Computed values

Within r²SCAN, Zn6S2Se3Te in P3m1 (+1.5% shear strain between [0001] and [1-100]) is found to have a calculated band gap of 0.85 eV.

Within mBJ, beta-silicon nitride in P63/m (starting from the P63/m structure) is found to have a calculated smallest direct gap of 5.818 eV. In the lab, Si3N4 (c (cubic), Fd-3m) shows a band gap of 4.8 eV.

Within PET-OMat-S (machine-learned potential), Ag4AlVO6 in F222 (+3% uniaxial strain along [010], other dimensions held) is found to have an energy relative to the unstrained cell of 3.014 meV/atom and a uniaxial stress, positive in tension of 2.615 GPa.

Within SevenNet-l3i5 (machine-learned potential), Al3NiN in Pm-3m is found to have a bulk modulus of 235 GPa.

fcc cobalt was studied in MACE-MPA-0 (machine-learned potential), where its shear modulus (Hill average) equals 105.5 GPa, its Young's modulus (Hill average) equals 270.3 GPa, its elastic constant C11 equals 292.6 GPa, its elastic constant C12 equals 162.8 GPa, its elastic constant C44 equals 146.1 GPa and its Poisson's ratio (Hill average) equals 0.281. Experimentally, it has a Young's modulus of 199.7 GPa (β (fcc), 298 K), a C11 of 225 GPa (298 K), a C12 of 160 GPa (298 K), a C44 of 92 GPa (298 K) and a Poisson's ratio of 0.337 (β (fcc), 298 K). Experimentally, Co (P63/mmc) has a shear modulus of 76.5 GPa.

double perovskite Sr2CoReO6 was studied in SevenNet-0 (machine-learned potential) (remark: not the ground state), where its volume equals 12.7 Å³/atom. In the lab, it shows a volume of 12.30 Å³/atom (diffraction).

Ca2MgH4Sb2O10 in P-1 was studied in MACE-MPA-0 (machine-learned potential) (remark: without LO-TO splitting), where its highest zone-center phonon equals 3313 cm-1.

antifluorite potassium monoxide in Fm-3m was studied in GGA-PBE, where its volume equals 22.3 Å³/atom. In the lab, K2O (Fm-3m) shows a volume of 22.22 Å³/atom (diffraction).

Within r²SCAN, ordered Mg0.5Cd0.5Se in R3m (remark: without LO-TO splitting) is found to have a highest zone-center phonon of 281 cm-1.

Gd3AlB in Pm-3m (on the lattice of Gd3AlC) was studied in revPBE, where its magnetic moment equals 4.40 μB/atom.

Within GGA-PBE, Al3PAs2 in P3m1 (+3% shear strain between [11-20] and [0001]) is found to have an electron effective mass of 0.34 m_e.

PbSi5C3Ge3 in P3m1 was studied in GGA-PBE, where its density of states within about 0.4 eV of the Fermi level equals 0.112 states/eV per atom.

L12 AuCu3 in Pm-3m was studied in GGA-PBE, where its volume equals 13.5 Å³/atom. In the lab, AuCu3 (Pm-3m) shows a volume of 13.08 Å³/atom (diffraction).

Mo3Fe3Al2 in R-3m (on the lattice of Mo3Fe3Ga2) was studied in GGA-PBEsol, where its density of states within about 0.2 eV of the Fermi level equals 0.697 states/eV per atom, its spin polarisation near the Fermi level equals 7.98 % and its largest spin moment on one atom equals 1.947 μB.

Within PET-MAD-S 1.6 (machine-learned potential), ordered YSc0.5In0.5N2 in Pmmm is found to have a volume of 13.4 Å³/atom.

TiSnSe4 in Imma (-2.25% (001) biaxial strain) was studied in GGA-PBEsol, where its volume equals 23.4 Å³/atom.